Computed values

| compound | space group | case | experiment | theory | remark | result |
|---|---|---|---|---|---|---|
| NpB12 | Fm-3m | (001) slab, 7.4 Å film | - | DFT (PBEsol) | - | surface energy σ 4.1 J/m2 |
| ZrTaNi2Ge4 | P4mm | - | - | r2SCAN meta-GGA | doubtful: a missing or small moment may come from starting with too little spin, or none | density of states within about 0.4 eV of the Fermi energy 0.601 states/eV per atom |
| Sr2MgGa3Sn4 | P-4m2 | neutral Sn vacancy (site 3 of 3), 30-atom cell, from the pure elements | - | HSE06 hybrid DFT | doubtful: it includes the strain energy of another functional's geometry | defect formation energy 0.7 eV |
| V2MoS6 | C2/m | - | - | mBEEF | doubtful: it includes the strain energy of another functional's geometry | heat of formation -0.8 eV atom⁻¹ |
| ScIn2AlN4 | I-4 | - | - | DFT (PBEsol) | without LO-TO splitting | highest Γ-point phonon frequency 649 cm-1 |
| W3MoSeTe7 | P3m1 | neutral W vacancy (site 2 of 3), 36-atom cell | - | HSE06 hybrid DFT | - | calculated HOMO-LUMO gap 0.000 eV; total magnetic moment per cell 2 μB; maximum local spin moment 0.259 μB |
| MoPt5 | - | (010) film, about 12 Å thick, with Ni for the outermost Pt | - | DFT (PBEsol) | - | density of states within about 0.2 eV of the Fermi energy 1.193 states/eV per atom |
| SrMgS2O8 | R-3 | O-site F (3-fold site), 1 in 24 | - | HSE06 hybrid DFT | - | substitutional energy 1.3 eV |
| Cd2TaNbO7 | Cm | - | - | SevenNet-l3i5 (machine-learned potential) | - | cell volume per atom 16 Å³/atom |
| CsCl-type CoSi | Pm-3m | Co-site Nb, 1 in 16 | - | HSE06 hybrid DFT | doubtful | substitutional energy 1.4 eV |
| AuAs2OF11 | P1 | middle pair | - | r²SCAN+D3(BJ) | - | density of states within about 0.4 eV of the Fermi energy 0.011 states/eV per atom; pairwise interaction energy ΔE_int (positive = repulsive) -0.021 eV |
| La2PbI2 | P-3m1 | freestanding sheet, 1 layer | - | HSE06+D3(BJ) | - | calculated smallest direct gap 0.812 eV; directionally averaged hole effective mass (harmonic mean) 0.433 mₑ |
| ordered Mg0.6Zn0.4 | Immm | (100) slab, 6.6 Å film | - | r²SCAN+D3(BJ) | - | E_vac − E_F 4.0 eV |
| SrCaGe | P-62m | (10-10) slab, 13.9 Å film | - | r2SCAN meta-GGA | doubtful | E_vac − E_F 2.2 eV |
| PtPdCu2 | Fm-3m | (110) slab, 8.4 Å film | - | HSE06 hybrid DFT | doubtful | density of states within about 0.2 eV of the Fermi energy 0.581 states/eV per atom |
| LaTiAlGe2 | I-4m2 | (100) slab, 10.2 Å film | - | r2SCAN meta-GGA | - | mean nearest-neighbour distance 2.681 Å; separation of the film's two opposite outermost atomic planes 8.559 Å; separation of the closest pair of atoms 2.491 Å |
| CoPt2Ni2Si4 | - | (11-20) film, about 8 Å thick, with Ir for the outermost Co | - | DFT-LDA | - | E_vac − E_F 5.1 eV |
| LaNi2O4 | C2/c | La-site Y, 1 in 4 | - | HISS | - | calculated widest DOS gap near the Fermi level E_F 2.683 eV; calculated HOMO-LUMO gap 2.683 eV; total magnetic moment per cell 4 μB; maximum local spin moment 0.975 μB |
| B5P2AsSb2 | Imm2 | (010) slab, 3.4 Å film | - | HSE06 hybrid DFT | doubtful: it includes the strain energy of another functional's geometry | surface energy σ 0.8 J/m2 |
| Ca2BiO4 | I4_1/amd | Bi-site Sb, 1 in 4 | - | DFT (PBEsol) | - | substitutional energy -1.8 eV |
| wolframite-type MgWO4 | P2/c | W-site Co, 12.5% Co | - | r2SCAN meta-GGA | - | total magnetic moment per cell 3 μB; maximum local spin moment 1.413 μB |
| MnCo4Ni2 | Cm | - | - | DFT (PBEsol) | - | cell volume per atom 10 Å³/atom |
| Mg7AlPt4 | Imma | far pair | - | r2SCAN meta-GGA | - | d_min(Al–Al) 4.470 Å |
| thortveitite (Sc2Si2O7) | - | - | volume 11.47 Å³/atom (diffraction) | DFT (PBEsol) | - | cell volume per atom 12 Å³/atom |
| TiAl2 | Cmmm | Mn substituting for Al (site 1 of 3), 1 in 24 | - | HSE03 | - | density of states within about 0.4 eV of the Fermi energy 0.397 states/eV per atom; spin polarization near E_F -2.75 %; maximum local spin moment 4.041 μB |
| Ti2Ni2Ga | P4/mbm | (100) surface, 10.0 Å film | - | DFT-LDA | - | E_vac − E_F 3.8 eV |
| SrRuO3 | Imma | - | SrRuO3 (orthorhombic, Pnma): density 6.484 g/cm³ | r2SCAN meta-GGA | - | unit cell dimension a 5.535 Å; cell length b 7.826 Å; lattice parameter c 5.630 Å; D_calc 6.447 g/cm^3; mean nearest-neighbour distance 2.088 Å; average distance from Sr to its 5 nearest neighbors 2.568 Å |
| Nb10Sn7 | P-31m | neutral interstitial O atom, 34-atom cell | - | HSE06 hybrid DFT | - | density of states within about 0.4 eV of the Fermi energy 0.490 states/eV per atom |
| GdFeO3-type YVO3 | - | (001) slab, 5.2 Å film | - | r2SCAN meta-GGA | - | surface energy σ 1.6 J/m2 |
| Sr2Ir3CuGa4 | P-4m2 | neutral interstitial H atom, 30-atom cell | - | HSEsol | - | density of states within about 0.4 eV of the Fermi energy 0.363 states/eV per atom |
| Mg5Pt6Al | Immm | (001) slab, 12.4 Å film | - | SevenNet-0 (machine-learned potential) | - | surface energy σ 1.2 J/m2 |
| Ca2Ir2In | P4/mbm | (100) slab, 6.9 Å film | - | DFT (PBEsol) | - | density of states within about 0.2 eV of the Fermi energy 0.699 states/eV per atom |